Experiment gives TiB2 (P6/mmm) a volume of 8.55 Å³/atom (diffraction). According to DFT-r2SCAN, titanium diboride (TiB₂) (C2/m, No. 12) has a V/N of 9.1 Å^3/atom. At the r2SCAN+rVV10 level, PtIn2Te2Se2 (P3m1) shows a V/N of 28.8 Å^3/atom. According to DFT-r2SCAN, Fe₂CoSn₃ (Cmmm, No. 65) has a V/N of 18.2 Å^3/atom. At the DFT-r2SCAN level, BiGaWO₆ (P31c, No. 159) shows a V/N of 13.0 Å^3/atom. At the DFT-r2SCAN level, ScRh₃Ge₂ (P6₃/mmc, No. 194) shows a V/N of 15.1 Å^3/atom. According to DFT-r2SCAN, MoTc₂Be (Fm-3m, No. 225) has a V/N of 13.4 Å^3/atom. At the DFT-PBEsol level, TbPtSn (P-62m, No. 189) shows a V/N of 21.2 Å^3/atom. According to r2SCAN+rVV10, Sr₄GeTe₂ (Pbam, No. 55) has a V/N of 38.1 Å^3/atom. At the DFT-HSE06 level, Ni₅Ta₄O₁₅ (P-3, No. 147) shows a V/N of 10.7 Å^3/atom. Experimentally, Mg3SiO4F2 (Pnma) has a volume of 10.38 Å³/atom (296 K, diffraction). At the DFT-HSE06 level, Mg₃SiO₄F₂ (P-1, No. 2) shows a V/N of 10.2 Å^3/atom. According to DFT-r2SCAN, MnU2N3 (Immm) has a V/N of 12.9 Å^3/atom. According to SCAN, YHf₅Zr₁₀O₂₉Cl (P1, No. 1) has a V/N of 12.3 Å^3/atom. At the r2SCAN+D4 level, Zr₃C₂Bi₂ (R-3m, No. 166) shows a V/N of 20.0 Å^3/atom. At the DFT-r2SCAN level, Ta3Co8Ni (P4/mmm) shows a V/N of 11.8 Å^3/atom. At the r2SCAN+rVV10 level, AgCo2Se4 (Fd-3m) shows a V/N of 18.8 Å^3/atom. At the r2SCAN+rVV10 level, Rh₃Bi₂ (C2/m, No. 12) (no spin) shows a V/N of 20.2 Å^3/atom. According to HSE06+D3, CsNa2Sb (Pmmn) has a V/N of 34.5 Å^3/atom. At the DFT-r2SCAN level, Ba4V2O8Te (C2/m) shows a V/N of 20.9 Å^3/atom. At the r2SCAN+rVV10 level, Ti₄Sb₂S₁₁ (P-1, No. 2) shows a V/N of 23.4 Å^3/atom. According to DFT-r2SCAN, Th₁₀Pt₈Sn₅ (Fmm2, No. 42) has a V/N of 25.1 Å^3/atom. At the DFT-r2SCAN level, yttrium carbodiimide (Y₂(CN₂)₃) (C2/m, No. 12) shows a V/N of 12.8 Å^3/atom. At the DFT-r2SCAN level, Sc₂NF (P6₃/mmc, No. 194) shows a V/N of 12.5 Å^3/atom. At the DFT-r2SCAN level, Li₂Mo₂Se₃ (P-1, No. 2) shows a V/N of 19.4 Å^3/atom. According to r2SCAN+rVV10, Mg11Al2O2(NH)2(CN2)9Cl2 (P-3m1) has a V/N of 11.1 Å^3/atom. According to r2SCAN+rVV10, Na4Sn3GeP4 (P3m1) has a V/N of 24.2 Å^3/atom. According to r2SCAN+rVV10, V16Mo16O87Te (R3m) (no spin) has a V/N of 14.2 Å^3/atom. According to DFT-r2SCAN, Bi5Nb3O16 (P2) has a V/N of 14.2 Å^3/atom. At the DFT-r2SCAN level, YCuSb (P6₃/mmc, No. 194) shows a V/N of 22.0 Å^3/atom. According to r2SCAN+rVV10, Ge4Te3S (P2/c) has a V/N of 25.7 Å^3/atom. At the DFT-r2SCAN level, SrMg₂AlN₃ (Pnnm, No. 58) shows a V/N of 13.2 Å^3/atom. According to DFT-r2SCAN, NiTi₄O₁₀ (I4₁/a, No. 88) has a V/N of 11.1 Å^3/atom. According to r2SCAN+rVV10, KCa₄Hg₂TlC₁₆ (P3m1, No. 156) has a V/N of 16.5 Å^3/atom.